First-principles data

orthorhombic Pb$_2$Y in Cmcm, no. 63, -1.5% biaxial strain in the (100) plane | GGA-PBEsol | volume: 27.1 Å^3/atom [observed: unstrained Pb2Y (Cmcm): volume 27.77 Å³/atom (diffraction)]
tetragonal CoNb$_2$ in I4/mcm, no. 140 | r²SCAN | lattice parameter a: 6.078 Å | lattice parameter c: 5.000 Å | density ρ: 8.800 g cm⁻³ | average nearest-neighbor distance: 2.569 Å | shortest Nb–neighbor distance in the first coordination shell: 2.603 Å | longest Nb–neighbour distance in the first coordination sphere: 3.230 Å
tetragonal RuMnYP$_2$ in I$\bar{4}$m2, no. 119 | MACE-MPA-0 (machine-learned potential) | volume: 15.1 Å^3/atom
tetragonal Sc$_7$ZrAs$_4$ in I$\bar{4}$2m, no. 121 | r2SCAN+SOC | calculated E$_g$: 0.00 eV